Task: estimate the r2SCAN meta-GGA result for a (01-11)-oriented surface of N1 Ta1 Ti1 [P3m1, no. 156].
Answer: meta-GGA (r2SCAN) adsorption energy for *O -3.524 eV

Task: estimate the HSE06 hybrid DFT result for Ga1 Mg2 N4 Sb1 [Pmn2_1, no. 31].
Answer: computed smallest direct gap 2.68 eV

Q: What does RPBE give for Co1 Sn1 [P6/mmm, no. 191] (remark: on (0001))?
A: The RPBE electric double-layer capacitance is 16.4 μF/cm² and the potential of zero charge (RPBE) is -0.44 V.

Task: estimate the RPBE result for a (121)-oriented surface of yttrium nickelate [Pnma, no. 62].
Answer: adsorption energy of atomic oxygen at the GGA-RPBE level 2.36 eV, adsorption energy of atomic chlorine at the GGA-RPBE level 0.15 eV and RPBE adsorption energy of O relative to that of Cl 2.21 eV

Task: estimate the r2SCAN meta-GGA result for beta-diniobium carbide.
Answer: density 7.80 g/cm^3, E_compound − E_competing phases 21 meV/atom, crystal binding energy relative to isolated atoms 7.40 eV/atom and density of states at the Fermi level 0.37 per eV per atom
As measured, Nb2C (hexagonal, P63/mmc) has a cohesive energy of 8.1 eV per atom (atomization energy from thermochemical data at 298 K). As measured, Nb2C (phase not stated) has a density of 7.8 g/cm³.

Task: estimate the HSE06 hybrid DFT result for yttrium tungstate [C2/c, no. 15].
Answer: computed band-gap energy 5.24 eV

Task: estimate the r²SCAN+U result for FeSnF6 [P-1].
Answer: shear elastic modulus 20 GPa and Young's modulus 47 GPa

Task: estimate the r²SCAN+rVV10 result for As3 Ga5 Te3 [Cm, no. 8].
Answer: magnetization M 0.00 μ_B/atom

Task: estimate the HSE06 hybrid DFT result for In8MoAs7S32 [I-4].
Answer: computed band-gap energy 1.49 eV

Task: estimate the r2SCAN meta-GGA result for Sc4 Se3 Tl1 [R-3m, no. 166].
Answer: magnetization M 0.00 μ_B/atom

Task: estimate the r2SCAN meta-GGA result for SrZnSbF [P4/nmm] (remark: without spin-orbit coupling).
Answer: computed band-gap energy 0.17 eV

Task: estimate the r2SCAN meta-GGA result for a (001)-oriented surface of Ni3 Zr2 [Cmcm, no. 63] (nonmagnetic calculation).
Answer: surface energy γ 1.71 J m-2

Q: What does r2SCAN meta-GGA give for a (100)-oriented surface of L10-ordered MnGa?
A: The work function Φ is 3.99 eV.

Q: What does r²SCAN+rVV10 give for Au1 Mg1 Zn1 [Cmcm, no. 63]?
A: The density is 9.19 g/cm^3, the E_compound − E_competing phases is -5 meV/atom, the crystal binding energy relative to isolated atoms is 2.84 eV/atom and the density of states at the Fermi level is 0.29 per eV per atom.

Task: estimate the band alignment in G0W0 (on r²SCAN's bands) result for a (110)-oriented surface of chalcopyrite-type BeSiP2.
Answer: G0W0 ionization potential 6.48 eV and one-shot GW electron affinity at the most stable facet 4.38 eV

Q: What does r2SCAN meta-GGA give for a (111)-oriented surface of As1 Cu1 Si1 Zr1 [P4/nmm, no. 129]?
A: The work function Φ is 4.33 eV.

Task: estimate the DD-r²SCANH with spin-orbit coupling result for magnesium niobate [Pbcn, no. 60].
Answer: computed band-gap energy 6.14 eV
Measurements on MgNb2O6 (Pbcn) find an optical gap of 4.2 eV (single crystal, 15 K, optical absorption edge).

Task: estimate the r2SCAN meta-GGA result for a (100)-oriented surface of Mn11 Si8 [Pnma, no. 62].
Answer: surface energy γ 1.90 J m-2

Q: What does r2SCAN meta-GGA give for Gd1 Ge2 Mn2 [I4/mmm, no. 139]?
A: The density is 7.46 g/cm^3, the E_compound − E_competing phases is -74 meV/atom, the crystal binding energy relative to isolated atoms is 4.22 eV/atom and the density of states at the Fermi level is 0.51 per eV per atom.

Q: What does r2SCAN meta-GGA give for Lu3 N8 Zr4 [C2/m, no. 12]?
A: The computed band-gap energy is 0.00 eV.

Q: What does r²SCAN+rVV10 give for In2 S2 Se2 Sr1 [Cccm, no. 66]?
A: The density is 4.68 g/cm^3, the E_compound − E_competing phases is 13 meV/atom and the crystal binding energy relative to isolated atoms is 3.91 eV/atom.

Q: What does HSE06 hybrid DFT give for Bi2 La4 O9 [P1, no. 1]?
A: The computed band-gap energy is 3.61 eV.

Task: estimate the r2SCAN meta-GGA result for Al31 O48 Ta1 [R3, no. 146].
Answer: formation energy from the elements -3.24 eV/atom

Q: What does r²SCAN+rVV10 give for Ba2CdSb2 [Cmc21]?
A: The atomic volume is 37.8 Å³/atom.

Q: What does an estimate of Ce³⁺'s light (r²SCAN+U ΔSCF and a learned potential's force constants) give for GdF3 [Fm-3m] (remark: in a strongly distorted host)?
A: The estimated Ce³⁺ Stokes shift is 0.32 eV and the estimated FWHM of each of the two Ce³⁺ emission bands at 300 K is 229 meV.

Task: estimate the r2SCAN meta-GGA result for BaRh2Si2 [P21/c].
Answer: computed band-gap energy 0.00 eV

Q: What does a hydrogen-like model (on r²SCAN+rVV10's band mass) give for sodium in an interstitial position (Na(i)) in wurtzite zinc telluride [P6_3mc, no. 186] (remark: a hydrogen-like estimate)?
A: The DD-RSH-CAM donor ionization energy is 0.02 eV and the DD-RSH-CAM depth of the defect's deepest level from the nearer band edge is 0.02 eV.

Task: estimate the r²SCAN+rVV10 result for Cr1 Nb3 Se10 [Cm, no. 8].
Answer: exfoliation energy 23.9 meV/Å² and exfoliation energy without dispersion correction 5.82 meV/Å²

Q: What does r2SCAN meta-GGA give for the (114) surface of Ag3SiTe4 [I-42m]?
A: The surface energy γ is 0.27 J m-2.

Task: estimate the r²SCAN+rVV10 result for MnSI [Pmmn].
Answer: formation energy from the elements -0.75 eV/atom

Q: What does the free ion's multiplets give for KHo2CuSe4 [Cmcm]?
A: The μ_eff (free f ion, 300 K) is 10.5 Bohr magnetons.

Q: What does r2SCAN meta-GGA give for Ba8Mn8O21 [Pm]?
A: The maximum local magnetic moment is 3.02 Bohr magnetons, the saturation magnetisation μ_0M_s is 0.00 T and the ferromagnetic stabilization energy relative to the lowest competing magnetic order is -120 meV per magnetic atom.